Simulation summary

compound  space group  system  theory  remark  result  experiment
NiPS  Pca21, no. 29  -  MACE-MPA-0 (machine-learned potential)  -  E_form -0.4 eV per atom  -
Ni3VSe4  P-43m, no. 215  neutral selenium vacancy, 32-atom host supercell  r2SCAN  -  average outward breathing displacement of the defect's nearest neighbours 0.020 Å; max. displacement of host atoms 0.313 Å  -
Ta2NbWCo8  P3m1  neutral C interstitial, 36-atom cell  HSEsol  -  electronic DOS in a window of about ±0.4 eV centered on the Fermi energy 0.454 states/eV per atom; spin polarisation in the vicinity of the Fermi level 9.69 %; total magnetic moment per cell 50.58 μ_B; maximum atom-resolved spin moment 2.183 μ_B  -
LaOH  R-3m, no. 166  neutral lanthanum vacancy, 24-atom cell, chemical potentials of the pure elements  r2SCAN+D3(BJ)  -  defect formation energy 12.0 eV  -
RuMnCrAs(110) surface  F-43m, no. 216  slab thickness = 8.3 Å  r2SCAN  -  work function Φ 4.1 eV  -
MoZrPdSe6  Cm, no. 8  neutral selenium vacancy (site 4 of 6), 27-atom host supercell  OFR2  -  electronic DOS in a window of about ±0.4 eV centered on the Fermi energy 0.339 states/eV per atom  -
Rb2MgMnF6  P4/mmm  neutral Rb vacancy, 30-atom cell  r2SCAN  not the ground state  average outward breathing displacement of the defect's nearest neighbours 0.051 Å; max. displacement of host atoms 0.124 Å  -
PtNi5Al6  P4/mmm  neutral Ni-on-Pt antisite, 48-atom cell  r2SCAN  -  electronic DOS in a window of about ±0.4 eV centered on the Fermi energy 0.412 states/eV per atom  -
Ga5N2P2As  Imm2  (100) surface, 5.5 Å film  r2SCAN  -  IP 4.9 eV  -
bct indium  -  -  PBEsol  -  cell volume per atom 26 Å³/atom  volume 26.02 Å³/atom (diffraction)
CaIn2Bi  P4/mmm  neutral In-on-Bi antisite, 32-atom cell, from the pure elements  r2SCAN+SOC  doubtful: it includes the strain energy of another functional's geometry  defect formation energy 0.2 eV  -
InTlSrBaI6  R3, no. 146  -  HSE06  -  theoretical band-gap energy 3.8 eV  -
Ni9MgGe2  P4/mmm, no. 123  -  r2SCAN  -  cell parameter a 3.560 Å; cell parameter along the c axis 10.66 Å  -
Ba2PdCuAl6  R-3m  neutral Cu vacancy, 40-atom cell  r2SCAN  -  average outward breathing displacement of the defect's nearest neighbours -0.061 Å; max. displacement of host atoms 0.087 Å  -
Sn4IrNi3La2  P-4m2, no. 115  neutral lanthanum vacancy, 30-atom cell, chemical potentials of the pure elements  r2SCAN+rVV10+SOC  doubtful: it includes the strain energy of another functional's geometry  defect formation energy 4.7 eV  -
Ti3Cu4Al  Pmm2  -  HSE12s  -  electronic DOS in a window of about ±0.4 eV centered on the Fermi energy 0.456 states/eV per atom  -
ScB4  P4/mbm, no. 127  -  SevenNet-0 (machine-learned potential)  -  E_form -0.5 eV per atom  -
In2ZnIr  P63/mmc, no. 194  neutral indium vacancy, 32-atom host supercell  BEEF-vdW  -  electronic DOS in a window of about ±0.4 eV centered on the Fermi energy 0.317 states/eV per atom  -
Li6P2Te3Se5  P1, no. 1  -  PBEsol  -  cell volume per atom 25 Å³/atom  -
Zr6PdTe2  P31m  neutral Zr vacancy (12-fold site), 27-atom cell, from the pure elements  r2SCAN  -  defect formation energy 2.1 eV  -
Sc4Ru3Pd  P4/mmm  Pt substituting for Pd, 1 in 4  r2SCAN  -  substitution energy E_sub -0.9 eV  -
K2CdGeO4  I-4  (100) surface, 11.8 Å film  vdW-DF2  -  EA 4.0 eV  -
TaCsP2O8  C2/m, no. 12  neutral cesium vacancy, 48-atom host supercell  mBEEF  -  maximum atom-resolved spin moment 0.084 μ_B  -
In6YLa  P-6m2, no. 187  neutral antisite yttrium on the indium sublattice (site 2 of 2), 24-atom host supercell  LAK  -  electronic DOS in a window of about ±0.4 eV centered on the Fermi energy 0.405 states/eV per atom  -